{"compound": "Na2Ba2UO2S4", "space_group": "P-1", "method": "DD-r2SCANH", "theoretical minimum vertical band gap [eV]": 3.359}
{"compound": "cubic potassium hexabromotellurate", "system": "ε = -3% along [001], all other strain components zero", "method": "HSE06 hybrid DFT", "theoretical minimum vertical band gap [eV]": 2.837, "hole effective mass (harmonic mean over directions) [m_0]": 1.230, "strain energy [meV per atom]": 1.750, "stress along the uniaxial loading direction (positive for tension) [GPa]": -0.545}
{"compound": "Y3AsO6", "space_group": "R-3", "method": "GW (G₀W₀@r2SCAN)", "theoretical minimum vertical band gap [eV]": 4.052}
{"compound": "La4PdO7", "space_group": "C2/m", "system": "uniaxial strain ε = -0.5% along [001]", "method": "HSE06 hybrid DFT", "theoretical minimum vertical band gap [eV]": 2.580, "strain energy [meV per atom]": 0.176, "stress along the uniaxial loading direction (positive for tension) [GPa]": -0.593}
{"compound": "3R-molybdenum disulfide", "space_group": "R3m", "system": "applied [1-100]–[0001] shear of +4.5%", "method": "r2SCAN+D3(BJ)", "theoretical minimum vertical band gap [eV]": 1.813}
{"compound": "Na4MgSi2Se6", "space_group": "C2", "system": "uniaxial strain ε = -2% along [100]", "method": "optB88-vdW", "theoretical minimum vertical band gap [eV]": 2.969, "measured": "unstrained Na4MgSi2Se6 (C2): band gap 2.85 eV (UV-vis-NIR diffuse reflectance)"}
{"compound": "CaK2Se2", "space_group": "P-3m1", "system": "+0.8% (10-10) biaxial strain", "method": "RS-DDH", "theoretical minimum vertical band gap [eV]": 3.523}
{"compound": "LaNbS4", "space_group": "I41/a", "method": "DFT-LDA", "theoretical minimum vertical band gap [eV]": 1.194}
{"compound": "InF3 (indium fluoride)", "space_group": "R-3c", "system": "-2% (0001) biaxial strain", "method": "PBE0@PBE", "theoretical minimum vertical band gap [eV]": 7.219, "measured": "unstrained InF3 (R-3c): band gap 8.2 eV"}
{"compound": "ZrS3 (zirconium trisulfide)", "space_group": "P21/m", "system": "uniaxial strain ε = -2.25% along [001]", "method": "SCAN0", "theoretical minimum vertical band gap [eV]": 3.009, "measured": "unstrained ZrS3 (ZrSe3 type, P21/m): smallest direct gap 2.57 eV (single crystal, E perpendicular to b, optical absorption)"}
{"compound": "LiAgC2", "space_group": "P-6m2", "method": "MN15-L", "theoretical minimum vertical band gap [eV]": 2.524}
{"compound": "Mg2Pb3Se4Te", "space_group": "Imm2", "method": "HSE06 hybrid DFT", "theoretical minimum vertical band gap [eV]": 1.596}
{"compound": "Ba9Ge4O", "space_group": "I4/m", "system": "ε = +1.5% along [001], all other strain components zero", "method": "GGA-PBEsol", "remark": "doubtful: the gap is so narrow that the bands may be crossed or inverted", "theoretical minimum vertical band gap [eV]": 0.081}
{"compound": "LiVO3", "space_group": "R-3", "method": "HSE06 hybrid DFT", "theoretical minimum vertical band gap [eV]": 4.191, "median photon energy of the optical transitions [eV]": 7.870, "measured": "LiVO3 (C2/c): band gap 3.1 eV (powder, 295 K, diffuse reflectance)"}
{"compound": "Ga8TeSe4S3", "space_group": "P3m1", "method": "evGW0@r2SCAN", "theoretical minimum vertical band gap [eV]": 1.561}
{"compound": "Na2Lu2SbCl5", "space_group": "I4/mmm", "system": "at 1 GPa", "method": "N12", "theoretical minimum vertical band gap [eV]": 0.289}
{"compound": "TiBr2I2", "space_group": "Cmmm", "system": "applied [001]–[100] shear of +1.8%", "method": "HSE06+D3", "theoretical minimum vertical band gap [eV]": 1.284, "hole effective mass (harmonic mean over directions) [m_0]": 1.507, "strain energy [meV per atom]": 0.101, "shear stress component [GPa]": 0.054}
{"compound": "chalcopyrite copper aluminum diselenide", "method": "M05", "theoretical minimum vertical band gap [eV]": 3.391, "measured": "band gap 2.67 eV (chalcopyrite, 298 K)"}
{"compound": "MgZn2O3", "space_group": "P3m1", "system": "uniaxial strain ε = +1.2% along [11-20]", "method": "GW (G₀W₀@r2SCAN)", "theoretical minimum vertical band gap [eV]": 3.011, "measured": "MgZn2O3 (alloy, P63mc): band gap 3.99 eV (film, optical transmission)"}
{"compound": "C (carbon)", "space_group": "Fd-3m", "method": "MS2", "theoretical minimum vertical band gap [eV]": 6.685, "measured": "smallest direct gap 7.3 eV (diamond, Γ25'v to Γ15c)"}
{"compound": "C6H4ClNO", "space_group": "P21", "system": "+1% biaxial strain in the (100) plane", "method": "PBEsol+D3(BJ)", "theoretical minimum vertical band gap [eV]": 0.632}
{"compound": "RbPbBi", "space_group": "P63mc", "system": "+3% (11-20) biaxial strain", "method": "GW (G₀W₀@HSE06)", "theoretical minimum vertical band gap [eV]": 0.604}
{"compound": "K4LiCuAsBi", "space_group": "Cm", "method": "LC-ωPBE", "theoretical minimum vertical band gap [eV]": 5.839}
{"compound": "C4H4Cl2", "space_group": "P-1", "system": "under 4.5 GPa", "method": "GW (G₀W₀@HSE06)", "theoretical minimum vertical band gap [eV]": 4.629}